| crystal | symmetry | case | theory | result | observed |
|---|---|---|---|---|---|
| ferroelectric orthorhombic HfO<sub>2</sub> | - | F–Zr defect pair (F<sub>O</sub>–Zr<sub>Hf</sub>) | HSE | total magnetisation (charge state +1) 0 μB; total magnetisation (charge state 0) 1 μB | - |
| orthorhombic CsPbBr3 | Pnma | (001) surface, ending in half a plane of Br over Pb, from the bulk band edges | HSE | ionization potential (IP) 6.87 eV | CsPbBr3 (Pnma): ionisation energy = 5.8 eV (film) |
| Ce4Ni6Al23 | C2/m | (20-1) surface, ending in Al over Al and Al | r²SCAN | work function Φ 4.21 eV | - |
| Mg<sub>2</sub>TeS(110) surface | No. 122 | Mg termination above TeS | r2SCAN+rVV10 | surface formation energy 0.59 J/m2 | - |